Calculated properties

Compound & Space group & System & Functional & Remark & Result & measured \\
\hline
wurtzite AlP & P63mc & +0.8% biaxial strain in the (0001) plane & PET-OMat-S (machine-learned potential) & - & average lattice thermal conductivity at 300 K 77.50 W/(m K); lattice contribution to the thermal conductivity normal to the c axis at 300 K 78.66 W/(m K); c-axis κ$_{lat}$ at 300 K 75.18 W/(m K); orientation-averaged phonon thermal conductivity at 300 K for isotopically pure material 77.50 W/(m K) & unstrained AlP (sphalerite, F-43m): thermal conductivity 92 W/(m K) (300 K); unstrained AlP (zincblende, F-43m): thermal conductivity 0.9 W/(cm K) \\
ordered Cd$_{0.75}$Hg$_{0.25}$Te & P-43m & - & r2SCAN & - & average lattice thermal conductivity at 300 K 1.910 W/(m K); orientation-averaged phonon thermal conductivity at 300 K for isotopically pure material 1.921 W/(m K) & - \\
4H-ZnS & - & -1.2% [11-20] uniaxial strain & PET-OMat-S (machine-learned potential) & - & average lattice thermal conductivity at 300 K 27.28 W/(m K); lattice contribution to the thermal conductivity normal to the c axis at 300 K 28.41 W/(m K); c-axis κ$_{lat}$ at 300 K 25.03 W/(m K); orientation-averaged phonon thermal conductivity at 300 K for isotopically pure material 29.53 W/(m K) & unstrained ZnS (F-43m): thermal conductivity 27 W/(m K) (m-ZnS grade); unstrained ZnS (phase not stated): thermal conductivity 0.27 W/(cm K) (300 K, pulse method); unstrained ZnS (wurtzite, P63mc): thermal conductivity 27 W/(m K) (in the basal plane) \\
fluorite CdF2 & Fm-3m & -2.25% uniaxial strain along [111] & r2SCAN & doubtful: two programs disagree under PBEsol & average lattice thermal conductivity at 300 K 5.250 W/(m K); lattice contribution to the thermal conductivity normal to the c axis at 300 K 5.019 W/(m K); c-axis κ$_{lat}$ at 300 K 5.711 W/(m K); orientation-averaged phonon thermal conductivity at 300 K for isotopically pure material 5.270 W/(m K) & unstrained CdF2 (Fm-3m): thermal conductivity 4.4 W/(m K) (300 K, steady-state longitudinal heat flow), thermal conductivity 4.3 W/(m K) (300 K) \\
ordered Mg$_{0.5}$Zn$_{0.5}$O & P3m1 & 4:4 superlattice & r2SCAN & - & average lattice thermal conductivity at 300 K 30.21 W/(m K); lattice contribution to the thermal conductivity normal to the c axis at 300 K 38.85 W/(m K); c-axis κ$_{lat}$ at 300 K 12.92 W/(m K); orientation-averaged phonon thermal conductivity at 300 K for isotopically pure material 32.96 W/(m K) & - \\
CdAs$_{2}$ & Pna2$_{1}$ & - & PET-OMAD-S (machine-learned potential) & - & average lattice thermal conductivity at 300 K 3.277 W/(m K); orientation-averaged phonon thermal conductivity at 300 K for isotopically pure material 3.298 W/(m K) & - \\
SiSn & P-6m2 & -2% biaxial strain in the (0001) plane & PET-OMAD-S (machine-learned potential) & - & average lattice thermal conductivity at 300 K 25.95 W/(m K); lattice contribution to the thermal conductivity normal to the c axis at 300 K 29.03 W/(m K); c-axis κ$_{lat}$ at 300 K 19.79 W/(m K); orientation-averaged phonon thermal conductivity at 300 K for isotopically pure material 28.80 W/(m K) & - \\
ordered Ga$_{0.4}$Al$_{0.6}$N & I4/mmm & at 6 GPa & PET-OMAD-S (machine-learned potential) & - & average lattice thermal conductivity at 300 K 27.48 W/(m K); lattice contribution to the thermal conductivity normal to the c axis at 300 K 29.80 W/(m K); orientation-averaged phonon thermal conductivity at 300 K for isotopically pure material 27.65 W/(m K) & - \\
zincblende AlAs & - & [001], [110] shear strain component = +1.5% & PET-MAD-S 1.6 (machine-learned potential) & - & average lattice thermal conductivity at 300 K 94.16 W/(m K); orientation-averaged phonon thermal conductivity at 300 K for isotopically pure material 94.16 W/(m K) & unstrained AlAs (F-43m): thermal conductivity 84 W/(m K) (bulk, approximate value) \\
ordered GaAs$_{0.6}$Sb$_{0.4}$ & Imm2 & - & PET-MAD-S 1.6 (machine-learned potential) & - & average lattice thermal conductivity at 300 K 18.97 W/(m K); orientation-averaged phonon thermal conductivity at 300 K for isotopically pure material 19.32 W/(m K) & - \\
Si2TeS3 & C2 & - & r2SCAN & - & average lattice thermal conductivity at 300 K 8.168 W/(m K); orientation-averaged phonon thermal conductivity at 300 K for isotopically pure material 8.392 W/(m K) & - \\
defect chalcopyrite CdIn$_{2}$Te$_{4}$ & - & - & PET-MAD-S 1.6 (machine-learned potential) & - & average lattice thermal conductivity at 300 K 2.911 W/(m K); lattice contribution to the thermal conductivity normal to the c axis at 300 K 2.714 W/(m K); c-axis κ$_{lat}$ at 300 K 3.305 W/(m K); orientation-averaged phonon thermal conductivity at 300 K for isotopically pure material 2.945 W/(m K) & thermal conductivity 1.2 W/(m K) (300 K) \\